1. vacancy-ordered double perovskite Rb2TiCl6 (Fm-3m): r2SCAN+rVV10 V/N 26.5 Å3/atom; vs observed: volume 27.13 Å³/atom (diffraction)
2. post-perovskite manganese sesquioxide (Cmcm): r²SCAN net magnetic moment μ 0.00 Bohr magnetons per atom
3. AgMgN (Fddd): DD-RSH-CAM with spin-orbit coupling calculated smallest vertical gap relative to the band gap E_g, both from DD-RSH-CAM 0.00 eV
4. TiMnRb2Br6 (Pmma): r2SCAN+U+rVV10 maximum atomic magnetic moment μ_max 4.52 μB, μ_0M_s 0.00 T, energy of the lowest non-ferromagnetic order relative to the ferromagnetic state -65 meV per magnetic atom